{"formula": "C₁₄H₁₄N₄O₆", "sg": "#2", "case": "uniaxially strained by +2.4% along [010], zero transverse strain", "xc": "HSE06+D3", "calculated band-gap energy [eV]": 3.45}
{"formula": "bismuth orthoniobate", "sg": "#13", "xc": "PBEsol", "direction-averaged hole mass mh (harmonic mean) [m_e]": 0.887}
{"formula": "IrTaBaO₆", "sg": "#149", "xc": "SCAN0", "net magnetic moment μ [μB/atom]": 0.22}
{"formula": "K₂SF₂Cl₄", "sg": "#139", "xc": "TPSS", "calculated smallest direct gap [eV]": 2.371}
{"formula": "Al₄In₂As₃P₃", "sg": "#156", "case": "under biaxial strain of -1.5% in the (0001) plane", "xc": "revPBE0", "calculated smallest direct gap [eV]": 2.612}
{"formula": "In₂Cu₂Pd", "sg": "#166", "xc": "r²SCAN", "enthalpy of formation [eV/atom]": -0.16}
{"formula": "AlWTiC", "sg": "#164", "xc": "r²SCAN", "calculated band-gap energy [eV]": 0.00}
{"formula": "Hg₆Mg₂Sr", "sg": "#71", "case": "under biaxial strain of +1.2% in the (001) plane", "xc": "r²SCAN", "maximum first-shell bond length around mercury [Å]": 3.919, "strain perpendicular to the (001) plane [%]": -0.941}
{"formula": "Mo₄SiC₂P", "sg": "#187", "xc": "vdW-DF-cx", "calculated band-gap energy [eV]": 0.00}
{"formula": "AlTa₅", "sg": "#12", "case": "at 6 gigapascals", "xc": "HSE06", "calculated band-gap energy [eV]": 0.00}
{"formula": "AlAg₃S₄", "sg": "#25", "xc": "PBEsol", "density of states N(E) averaged over approximately EF ± 0.4 eV [states/eV per atom]": 0.601, "energy relative to the I-42m ordering [meV atom⁻¹]": 12.65}
{"formula": "C7H6ClN3O4S2", "sg": "P1", "xc": "r²SCAN+D3(BJ)-ATM", "remark": "doubtful: the cell isn't fully relaxed", "atomic volume [A^3/atom]": 11.3, "measured": "volume = 11.34 Å³/atom (130 K, diffraction)"}
{"formula": "ordered Sc₄.₅In₁.₅N", "sg": "#164", "xc": "r²SCAN", "density of states N(E) averaged over approximately EF ± 0.4 eV [states/eV per atom]": 0.797}
{"formula": "Ni₉CrSc₂", "sg": "#123", "xc": "PBEsol", "enthalpy of formation [eV/atom]": -0.28}
{"formula": "zinc telluride", "sg": "#181", "xc": "HSE06", "electron band mass [m_e]": 0.09, "measured": "ZnTe (F-43m): electron mass = 0.12 m_e (weighted average over directions)"}
{"formula": "Ga₅InP₆", "sg": "#25", "xc": "PBEsol", "wavenumber of the lowest-lying optical phonon at the Brillouin zone centre (negative if imaginary) [cm-1]": 62.75}
{"formula": "WGaP", "sg": "C2", "case": "+1.5% biaxial strain in the (001) plane", "xc": "optB88-vdW", "density of states N(E) averaged over approximately EF ± 0.2 eV [states/eV per atom]": 0.303}
{"formula": "GaPt₆Sc", "sg": "#123", "xc": "HSE06", "elastic tensor component C33 [GPa]": 316.0, "elastic tensor component C44 [GPa]": 96.29, "polycrystalline Poisson's ratio ν (Hill average)": 0.340, "longitudinal wave speed cL in a polycrystal [km s⁻¹]": 4.390, "transverse sound velocity vt of the polycrystalline aggregate [km s⁻¹]": 2.159, "elastic-constant Debye temperature TD [K]": 291.1}
{"formula": "Ni₃Co₅", "sg": "#65", "case": "+2.25% uniaxial strain parallel to [100]", "xc": "SCAN+rVV10", "density of states N(E) averaged over approximately EF ± 0.2 eV [states/eV per atom]": 0.792, "spin polarization near the Fermi level [%]": -65.55, "largest local spin magnetic moment μ_spin [Bohr magnetons]": 1.996}
{"formula": "ZnSnO3", "sg": "R32", "xc": "rigid-ion Morse (force field)", "atomic volume [A^3/atom]": 11.1}
{"formula": "Ag₄Mo", "sg": "#87", "xc": "MACE-MPA-0 (machine-learned potential)", "enthalpy of formation [eV/atom]": 0.50}
{"formula": "SnRb₂H₅F", "sg": "#107", "xc": "r²SCAN", "calculated band-gap energy [eV]": 2.36}
{"formula": "CuCo₆Ti₅", "sg": "#71", "case": "uniaxially strained by +3% along [001], zero transverse strain", "xc": "PBEsol", "density of states N(E) averaged over approximately EF ± 0.4 eV [states/eV per atom]": 0.956, "total energy per atom referenced to zero strain [meV atom⁻¹]": 9.057, "stress along the uniaxial loading direction (positive for tension) [GPa]": 7.568}
{"formula": "Ga₂ZnSeTe₃", "sg": "#5", "xc": "PBEsol", "enthalpy of formation [eV/atom]": -0.39}